Calculated properties

crystal; symmetry; system; theory; result; observed
BaCrF4; Cmc21, orthorhombic; -; r²SCAN+U; calculated density 4.80 g cm⁻³; -
Ba4BeHgAs4; C2/m, monoclinic; -; r²SCAN+rVV10; formation enthalpy -1.04 eV/atom; -
AgBaOBr; Pmma; -; DFT-PBE; formation enthalpy -1.52 eV/atom; -
Li2CrO4; Fd-3m, cubic; -; DFT-r2SCAN; volume 9.7 Å^3/atom; Li2CrO4 (R-3): volume 12.68 Å³/atom (diffraction)
BaMn4O8; I4/m; -; DFT-r2SCAN; volume 10.9 Å^3/atom; -
Fe2O3; P1; -; r²SCAN+U; volume 10.9 Å^3/atom; Fe2O3 (R-3c): volume 10.06 Å³/atom (diffraction)
KMnF4; C2/m, monoclinic; -; a learned potential, which relaxed it where DFT didn't; "MLIP-optimized volume 14.68 Å^3/atom; formation energy from geometry optimization with a machine learning interatomic potential alone -2.860 eV/atom; energy above the convex hull after relaxation with a machine-learned potential alone 74 meV per atom"; -
Ba3Ga2GeO8; P21/m, monoclinic; spin-restricted; r²SCAN+U; calculated band gap 2.20 eV; -